Simulation summary

SrPbWMoO8 (I-4) was studied in DFT-r2SCAN, where its volume equals 14.8 Å³/atom.
BaHfP2O8 (C2/m) ([001] axis strained uniaxially by -0.75%) was studied in DFT-PBEsol, where its calculated band gap equals 4.96 eV.
Ti3MoSi2 (Fmm2) (+2% uniaxial strain along [010], other dimensions held) was studied in DFT-r2SCAN, where its mean distance to the nearest neighbour equals 2.564 Å, its shortest distance from Ti to its first shell of neighbours equals 2.607 Å and its longest distance from Ti to its first shell of neighbours equals 3.295 Å.
Within DFT-PBEsol, α-dilithium oxide ([110] axis strained uniaxially by +1.6%) is found to have a volume of 8.1 Å³/atom. Measurements on unstrained Li2O (Fm-3m) find a volume of 8.19 Å³/atom (diffraction).